First-principles data

crystal; space group; case; observed; functional; volume [Å³ per atom]
half-Heusler ZrRuTe; -; -; -; DFT (PBEsol); 20.4
cubic rubidium iodide; F-43m; -; RbI (Fm-3m): volume 49.47 Å³/atom (diffraction); PET-OMAD-S (machine-learned potential); 68.1
monoclinic PbZn2HgSe2Te2; Cm; -; -; PET-OMat-S (machine-learned potential); 31.1
orthorhombic Sb2GeO5; Cmc21; -; -; MACE-MPA-0 (machine-learned potential); 15.2
orthorhombic yttrium indium oxide; -; -; YInO3 (P63cm): volume 13.86 Å³/atom (diffraction); r2SCAN meta-GGA; 12.9
WMo2; Cmme; -; -; r2SCAN meta-GGA; 15.7
monoclinic HfZrSnS6; Cm; -1% equibiaxial strain in (001); -; HSE06+D3(BJ); 21.3
orthorhombic Cu9Sn2Rh; Immm; -; -; SG4; 13.2